{"formula": "ZrGa₅La₃O₁₄", "sg": "P321, trigonal", "xc": "HSE06", "calculated minimum direct energy gap [eV]": 5.64}
{"formula": "zircon-type VLuO₄", "xc": "HSE06", "calculated minimum direct energy gap [eV]": 4.48, "expt.": "band gap = 3.87 eV (luminescence excitation spectra)"}
{"formula": "ScGaO3", "sg": "P63cm", "xc": "PBE0", "calculated minimum direct energy gap [eV]": 5.80, "theoretical density [g/cc]": 4.98}
{"formula": "CaC2-type BaO₂", "xc": "HSE06", "calculated minimum direct energy gap [eV]": 3.82}
{"formula": "CuMn₂Ti₃P₆O₂₄", "sg": "P1, triclinic", "xc": "HSE06", "calculated minimum direct energy gap [eV]": 3.58, "theoretical density [g/cc]": 3.33, "energy above the lowest-energy combination of other phases [meV atom⁻¹]": 27}
{"formula": "V₂₅O₃₂", "sg": "C2, monoclinic", "xc": "HSE06", "calculated minimum direct energy gap [eV]": 0.93}
{"formula": "Ga₂ZnGeAs₄", "sg": "I4̄2m, tetragonal", "xc": "HSE06", "calculated minimum direct energy gap [eV]": 1.18}
{"formula": "CuAsSe", "sg": "Pbcn, orthorhombic", "xc": "HSE06", "calculated minimum direct energy gap [eV]": 0.63}
{"formula": "Mg₃Li₂Cl₈", "sg": "R3̄m, rhombohedral", "xc": "HSE06", "calculated minimum direct energy gap [eV]": 6.55}
{"formula": "ZnGeAsP", "sg": "I2₁2₁2₁, orthorhombic", "xc": "HSE06", "calculated minimum direct energy gap [eV]": 1.68, "calculated fundamental gap including spin–orbit effects [eV]": 1.59}
{"formula": "In₂Zn₅Te₈", "sg": "P2, monoclinic", "xc": "r2SCAN+rVV10", "calculated minimum direct energy gap [eV]": 1.30}
{"formula": "CeMnH4", "sg": "Cmcm", "xc": "HSE06", "calculated minimum direct energy gap [eV]": 2.58}
{"formula": "Cd₄HgTe₅", "sg": "R3m, rhombohedral", "xc": "HSE06+D3", "calculated minimum direct energy gap [eV]": 1.13, "theoretical density [g/cc]": 6.38, "energy above the lowest-energy combination of other phases [meV atom⁻¹]": 2, "expt.": "Cd4HgTe5 (alloy, F-43m): band gap = 1.05 eV (300 K, optical transmission)"}
{"formula": "GaBaH₅", "sg": "Pmn2₁, orthorhombic", "xc": "HSE06", "calculated minimum direct energy gap [eV]": 4.52}
{"formula": "Zr₅K₄O₁₂", "sg": "P3̄m1, trigonal", "xc": "HSE06", "calculated minimum direct energy gap [eV]": 4.64}
{"formula": "FeSbO₄", "sg": "I4₁md, tetragonal", "xc": "HSE06", "calculated minimum direct energy gap [eV]": 3.13, "theoretical density [g/cc]": 6.08, "energy above the lowest-energy combination of other phases [meV atom⁻¹]": -72, "expt.": "FeSbO4 (rutile, P42/mnm): density = 6 g/cm³ (powder)"}
{"formula": "Ag3SbS4", "sg": "I-42m", "xc": "HSE06", "calculated minimum direct energy gap [eV]": 1.31, "calculated fundamental gap including spin–orbit effects [eV]": 1.28, "theoretical density [g/cc]": 4.83, "energy above the lowest-energy combination of other phases [meV atom⁻¹]": 6}
{"formula": "Cu₂LiPS₄", "sg": "I4̄2m, tetragonal", "xc": "HSE06", "calculated minimum direct energy gap [eV]": 2.86}
{"formula": "VBO₄", "sg": "I4̄, tetragonal", "xc": "HSE06", "calculated minimum direct energy gap [eV]": 4.54}
{"formula": "MnCd₄S₅", "sg": "R3m, rhombohedral", "xc": "HSE06", "calculated minimum direct energy gap [eV]": 2.29}
{"formula": "spinel MgY₂S₄", "xc": "HSE06", "calculated minimum direct energy gap [eV]": 2.78, "calculated fundamental gap including spin–orbit effects [eV]": 2.74, "expt.": "MgY2S4 (phase not stated): band gap = 2.38 eV (monoclinic)"}
{"formula": "TiCrLiO₄", "sg": "Imma, orthorhombic", "xc": "HSE06", "calculated minimum direct energy gap [eV]": 3.71, "theoretical density [g/cc]": 3.97, "energy above the lowest-energy combination of other phases [meV atom⁻¹]": -13}
{"formula": "TlMgPO4·6H2O", "sg": "Pmn21", "xc": "HSE06", "calculated minimum direct energy gap [eV]": 6.22}
{"formula": "Sr3ZnAs2O9", "sg": "P-3m1", "xc": "HSE06", "calculated minimum direct energy gap [eV]": 1.27}
{"formula": "WFe₂O₆", "sg": "Pbcn, orthorhombic", "xc": "r2SCAN+U", "calculated minimum direct energy gap [eV]": 2.04}
{"formula": "ScZn₂SbO₆", "sg": "R3, rhombohedral", "xc": "HSE06", "calculated minimum direct energy gap [eV]": 4.53}
{"formula": "chalcopyrite MgGeAs₂", "xc": "HSE06", "calculated minimum direct energy gap [eV]": 1.57}
{"formula": "CsTa(PO4)2", "sg": "C2/m", "xc": "HSE06", "calculated minimum direct energy gap [eV]": 5.27}
{"formula": "FeCdLiF₆", "sg": "P3̄1c, trigonal", "xc": "r2SCANh", "calculated minimum direct energy gap [eV]": 4.47, "theoretical density [g/cc]": 4.46, "energy above the lowest-energy combination of other phases [meV atom⁻¹]": -3}
{"formula": "ScLi₄F₇", "sg": "F4̄3m, cubic", "xc": "HSE06", "calculated minimum direct energy gap [eV]": 9.65}
{"formula": "TiCrSbO₆", "sg": "P4₂nm, tetragonal", "xc": "r2SCAN+U", "calculated minimum direct energy gap [eV]": 2.13}
{"formula": "Al₂Sr₂SiO₇", "sg": "P2₁, monoclinic", "xc": "HSE06", "calculated minimum direct energy gap [eV]": 6.18, "calculated fundamental gap including spin–orbit effects [eV]": 5.98, "expt.": "Al2Sr2SiO7 (tetragonal, P-421m): optical gap = 5.72 eV (powder, host absorption edge, undoped, diffuse reflectance)"}